Calculated properties

KBe2BO3F2 (space group R32), under uniaxial strain of -1.6% in the [11-20] direction | HSE06@PBE | calculated energy band gap: 7.96 eV [lab value: unstrained KBe2BO3F2 (R32): optical gap = 8.45 eV (UV absorption edge)]
tungsten ditelluride (WTe2), isolated sheet | DFT (PBEsol) | average in-plane Young's modulus Y2D: 91.05 N/m
Ta3NbRu4 (space group I4/mmm), at 16 GPa | DFT (PBE) | unit cell dimension a: 4.255 Å | c: 13.38 Å | density: 14.26 g/cc | mean distance to the closest neighbouring atom: 2.681 Å | shortest Ru–neighbor distance in the first coordination shell: 2.656 Å | first-shell Ru bond distance (max.): 3.186 Å
LaIr3 (space group R-3m) | DFT (PBEsol) (remark: doubtful: the average over energy may be far from the value at the Fermi level itself, and can even change the other way) | near-Fermi-level density of states (DOS, window half-width ≈ 0.4 eV): 0.870 states/eV per atom